DFT results

When GaHf2Ge3 [R-3m] is calculated with PET-OMAD-S (machine-learned potential) (remark: doubtful: the cell is unstable against strain in DFT), the elastic modulus C11 is 100.1 GPa, the elastic modulus C12 is 107.1 GPa, the elastic modulus C13 is 82.24 GPa, the elastic modulus C33 is 163.6 GPa and the elastic modulus C44 is -4.11 GPa. We ran SevenNet-0 (machine-learned potential) on InAlP2 [R3m] and found that its atomic volume is 23.4 A^3/atom. When tetradymite Bi2Te2S ([11-20] axis strained uniaxially by -1%) is calculated with HSE06, the calculated VBM–CBM gap is 0.78 eV. In experiments on unstrained Bi2Te2S (R-3m), the band gap is 0.22 eV (polycrystal, from the Seebeck coefficient against temperature). We ran PBEsol on Pt2Sn2S7Te [Cm] (under +3.6% shear between [001] and [010]) and found that its lowest optical-branch frequency at the BZ center (negative for an imaginary mode) is 65.65 cm⁻¹. We ran r2SCAN on MgBa2Cl6 [P-62m] and found that its hole effective mass (harmonic mean over directions) is 1.368 m_0. When NiMoGe [P-6m2] is calculated with r2SCAN, the atomic volume is 13.4 A^3/atom. We ran r2SCAN on Ga2InNAs2 [Imm2] (under +2.25% shear between [100] and [001]) and found that its N(E) within ~0.2 eV of E_F is 0.044 states/eV per atom, its energy relative to the unstrained structure is 1.783 meV/atom and its stress in shear is 1.270 GPa. We ran PBEsol on Mn8SeTe7 [P3m1] (remark: not the ground state) and found that its N(E) within ~0.4 eV of E_F is 0.789 states/eV per atom, its DOS spin polarization near E_F is -75.44 % and its largest on-site spin moment is 4.432 Bohr magnetons. We ran MACE-MPA-0 (machine-learned potential) on Zn2Ge2PAs3 [C2] and found that its atomic volume is 22.6 A^3/atom. When Mg3La [P63/mmc] is calculated with PBEsol, the intrinsic resistivity at 300 K is 115.8 μΩ·cm. When SnAgZnBaGe [Imm2] is calculated with r2SCAN, the calculated VBM–CBM gap is 0.00 eV. We ran WC on Co2NbTaSi2 [P-4m2] ((001) plane strained biaxially by +1.5%) and found that its atomic volume is 14.8 A^3/atom.